Simulation summary

[r2SCAN] monoclinic Sr3MgAg3 [C2/m]: mean Bader charge (Sr) = 1.27 e, mean Bader charge (Mg) = 1.05 e, mean Bader charge (Ag) = -1.62 e
[r2SCAN] monoclinic Cu2AgZn2 [C2/m]: nearest neighbours (Zn–Zn) = 2.58 Å, nearest neighbours (Cu–Zn) = 2.60 Å, nearest neighbours (Ag–Zn) = 2.64 Å
[r2SCAN+rVV10] La6GeAs3S2 [C2/m]: elastic constant (C46) = -8.9 GPa
[r2SCAN] CrFeNi2 [I-4m2]: interband ε2 (0.5 eV) = 45, interband ε2 (0.75 eV) = 32, interband ε2 (1 eV) = 33, interband ε2 (1.25 eV) = 40, interband ε2 (1.5 eV) = 46, interband ε2 (2 eV) = 36
[r2SCAN] RhPd6Zn5 [Cmmm]: reflectance (450 nm) = 57 %, reflectance (550 nm) = 60 %, reflectance (633 nm) = 63 %, reflectance (650 nm) = 64 %
[r2SCAN] hexagonal WMoSe2S2 [P-6m2]: r2SCAN gap without the coupling = 0.58 eV [observed: WMoSe2S2 (alloy, P63/mmc): optical gap = 1.74 eV (nanostructure, UV-Vis absorbance)]
[r2SCAN] LaRh2Sn [Pmmn]: absorption of a small sphere in water (400 to 700 nm) = 17 μm²/μm³, absorption of a small sphere in water (700 to 1350 nm) = 4.6 μm²/μm³
[r2SCAN+U+rVV10] monoclinic PbMn5Br12 [C2/m]: volume = 28 Å³/atom
[r2SCAN] monoclinic Sr5Ge5Si2 [C2/m]: formation energy = -0.5 eV/atom
[r2SCAN] rhombohedral Ce2YNi2Si2 [R-3m]: reflectance (450 nm) = 49 %, reflectance (550 nm) = 55 %, reflectance (633 nm) = 58 %, reflectance (650 nm) = 58 %
[r2SCAN] tetragonal Rh5GaAl4 [P4/mmm]: absorption of a small sphere in water (400 to 700 nm) = 17 μm²/μm³, absorption of a small sphere in water (700 to 1350 nm) = 7.5 μm²/μm³
[HSE06] monoclinic Na3TbEr2S6 [C2/m] (remark: 4f levels left out): theoretical band gap = 3.2 eV